ordered Cs0.75Rb0.25F (Pm-3m), Ba_Rb center, 1 of 4 replaced by r²SCAN -> theoretical widest gap near the Fermi level 5.676 eV, theoretical gap between filled and empty levels 0.000 eV
Ga5P2As2Sb (Cm), (010) surface, 8.0 Å film by PET-MAD-S 1.6 (machine-learned potential) -> surface energy 0.67 J/m2
HfSSe (P-3m1), 2D sheet, 2-layer-thick film by GGA-PBE (remark: doubtful) -> ionization energy 5.97 eV
WMoSe4 (Pmmn), sheet, 1 layer by HSE06@PBE -> electron affinity 3.28 eV
(11-20)-oriented FeNiCu surface (P3m1), film thickness 6.2 Å by GGA-PBEsol -> net magnetic moment 1.12 μB/atom
Co3Fe2Ni (Pmm2) by GGA-PBEsol -> density of states within about 0.4 eV of the Fermi level 1.195 states/eV per atom, spin polarisation near the Fermi level -42.18 %, largest spin moment on one atom 2.532 μB
WSSe (P-3m1), 2D sheet, 1 monolayer by HSEsol (remark: doubtful) -> ionization energy 5.55 eV
Li2IrGa (F-43m), (110) surface, 10.5 Å film by GGA-PBEsol -> surface energy 1.22 J/m2
NbWCN (Pmm2), Zr substituting for W, under -4.5% of biaxial strain in the (010) plane (on the ordered crystal's own axes), 1 in 8 by GGA-PBEsol -> lattice constant a 2.711 Å, lattice constant b 3.050 Å, lattice constant c 4.848 Å, mean distance from the doped site to its 6 nearest neighbours 2.214 Å, change in volume per atom 1.077 %
CuAuSn (I4/mmm), (001) surface, 6.4 Å film by GGA-PBEsol -> surface energy 0.76 J/m2
(11-20)-oriented Li5TlIn surface (R3m), film thickness 9.1 Å by PET-OMat-S (machine-learned potential) -> surface energy 0.60 J/m2
GdPt3 (Pm-3m), (111) surface, 9.4 Å film by r²SCAN -> net magnetic moment 1.78 μB/atom
delta′-Ti2N (I41/amd), P substituting for N, 1 in 10 by r²SCAN -> density of states within about 0.4 eV of the Fermi level 0.474 states/eV per atom
Al5Ga3PAs7 (Cm) by revPBE -> energy of mixing from Ga8PAs7 and Al8PAs7 in the Cm structure 3.621 meV/atom
LiMnO2 (lithium manganese(III) oxide) (P2/c) by revPBE -> largest spin moment on one atom 3.350 μB; vs lab value: LiMnO2 (Pmmn): ordered moment 3.69 μB (for Mn, 11 K, neutron powder diffraction)
Ga2Al4PAs5 (Cm), neutral Al vacancy (site 4 of 4), 36-atom cell, from the pure elements by AM05 (remark: doubtful: it includes the strain energy of another functional's geometry) -> formation energy 3.79 eV